[HSE06@PBE] rhombohedral germanium telluride, neutral oxygen in an interstitial position, simulation box of 32 atoms: theoretical largest energy gap near the Fermi level = 0.743 eV, theoretical electronic gap between occupied and empty levels = 0.743 eV [experimental value: undoped GeTe (R3m): optical gap = 0.8 eV (crystalline, approximate absorption edge, probably Burstein-shifted above the true gap)]
[PBE+D3(BJ)] W2S3Se (P3m1), neutral S-on-Se antisite (site 1 of 2), 36-atom cell: theoretical largest energy gap near the Fermi level = 0.716 eV, theoretical electronic gap between occupied and empty levels = 0.716 eV
[WC] ScInAl2O6 (#146), gallium dopant on an aluminum site (site 2 of 2), sublattice concentration 1/8: theoretical largest energy gap near the Fermi level = 3.396 eV, theoretical electronic gap between occupied and empty levels = 3.396 eV
[GGA-PBEsol] ordered Sn0.25Ge0.25Si0.5O2 (#47), neutral oxygen-site vacancy (next to 1 O, 2 Si and 1 Sn), simulation box of 36 atoms: theoretical largest energy gap near the Fermi level = 2.085 eV, theoretical electronic gap between occupied and empty levels = 2.085 eV
[GGA-PBEsol] Tl2BiSbTe4 (#2), zinc dopant on a thallium site, sublattice concentration 1/8: theoretical largest energy gap near the Fermi level = 0.320 eV, theoretical electronic gap between occupied and empty levels = 0.000 eV
[HSE06@PBE] ordered ZrSnS3.5Se0.5 (#8): theoretical largest energy gap near the Fermi level = 0.941 eV, theoretical electronic gap between occupied and empty levels = 0.941 eV
[r²SCAN] LaYAl2O6 (#155), lead dopant on an aluminum site, sublattice concentration 1/8: theoretical largest energy gap near the Fermi level = 2.187 eV, theoretical electronic gap between occupied and empty levels = 0.512 eV
[HSE06@PBE] InF3 (indium fluoride) (#167): theoretical largest energy gap near the Fermi level = 6.357 eV, theoretical electronic gap between occupied and empty levels = 6.357 eV [experimental value: band gap = 8.2 eV]
[DFT-LDA] TiSnGe2O8 (#65): theoretical largest energy gap near the Fermi level = 1.625 eV, theoretical electronic gap between occupied and empty levels = 1.625 eV
[HSE] Pb2ZrTiO6 (Pmm2), Bi substituting for Pb, 25% Bi: theoretical largest energy gap near the Fermi level = 2.660 eV, theoretical electronic gap between occupied and empty levels = 0.403 eV, total magnetization of the cell = 0.998 μB, largest local magnetic moment (spin contribution) = 0.472 μB
[HSE] Ge2PBr, tellurium dopant on a bromine site in a sheet, 12.5% Te substitution (remark: doubtful: the moment doesn't fit the electron count, so bands are partly filled on this k-mesh): theoretical largest energy gap near the Fermi level = 1.126 eV, theoretical electronic gap between occupied and empty levels = 0.000 eV, total magnetization of the cell = 0.500 μB, largest local magnetic moment (spin contribution) = 0.089 μB
[GGA-PBE] CuAu-ordered Ga0.5Al0.5N, neutral nitrogen-site vacancy, simulation box of 32 atoms: theoretical largest energy gap near the Fermi level = 2.267 eV, theoretical electronic gap between occupied and empty levels = 0.000 eV
[GGA-PBE] MgCdZnO3 (#164): theoretical largest energy gap near the Fermi level = 0.596 eV, theoretical electronic gap between occupied and empty levels = 0.596 eV
[HSE] ScGaO3 (#8): theoretical largest energy gap near the Fermi level = 4.671 eV, theoretical electronic gap between occupied and empty levels = 4.671 eV
[r²SCAN] Li2MgSi (P-43m), neutral Mg vacancy (next to 8 Li, 2 Mg and 4 Si), 32-atom cell: theoretical largest energy gap near the Fermi level = 0.388 eV, theoretical electronic gap between occupied and empty levels = 0.000 eV
[GGA-PBE] Al8P7As (Cm), Sn substituting for Al (site 5 of 8), 6.25% Sn: theoretical largest energy gap near the Fermi level = 0.525 eV, theoretical electronic gap between occupied and empty levels = 0.000 eV
[r2SCAN+D3(BJ)] SnSSe (#10): theoretical largest energy gap near the Fermi level = 1.105 eV, theoretical electronic gap between occupied and empty levels = 1.105 eV [experimental value: SnSSe (alloy, P-3m1): band gap = 1.59 eV (nanostructure, diffuse reflectance)]
[DFT-LDA] 2H-molybdenum disulfide, tellurium dopant on a sulfur site, sublattice concentration 1/16: theoretical largest energy gap near the Fermi level = 0.621 eV, theoretical electronic gap between occupied and empty levels = 0.621 eV
[r2SCAN+D3(BJ)] InAlN2 (P3m1): theoretical largest energy gap near the Fermi level = 0.659 eV, theoretical electronic gap between occupied and empty levels = 0.659 eV [experimental value: Al0.5In0.5N (alloy, wurtzite, P63mc): optical gap = 2.56 eV (film, sputtered on sapphire, degenerate n-type 10^20-10^21 cm-3, Burstein-Moss shifted)]
[GGA-PBE] BN (F-43m): theoretical largest energy gap near the Fermi level = 4.463 eV, theoretical electronic gap between occupied and empty levels = 4.463 eV [experimental value: band gap = 6.0 eV (cubic)]
[GGA-PBE] CuAu-ordered GaP0.5As0.5 (#115), neutral phosphorus interstitial, simulation box of 32 atoms: theoretical largest energy gap near the Fermi level = 0.604 eV, theoretical electronic gap between occupied and empty levels = 0.000 eV [experimental value: undoped GaP0.5As0.5 (alloy, F-43m): band gap = 2.0 eV (300 K)]
[DFT-LDA] CdZnSn2O6 (R3), Cu substituting for Cd, 1 in 4: theoretical largest energy gap near the Fermi level = 0.443 eV, theoretical electronic gap between occupied and empty levels = 0.000 eV
[r²SCAN] Mg2Zn5O7 (#160), copper dopant on a zinc site (site 5 of 5), sublattice concentration 1/15: theoretical largest energy gap near the Fermi level = 0.364 eV, theoretical electronic gap between occupied and empty levels = 0.349 eV
[DFT-LDA] MnSiO4 (Cmmm), neutral Si vacancy, 36-atom cell: theoretical largest energy gap near the Fermi level = 0.257 eV, theoretical electronic gap between occupied and empty levels = 0.000 eV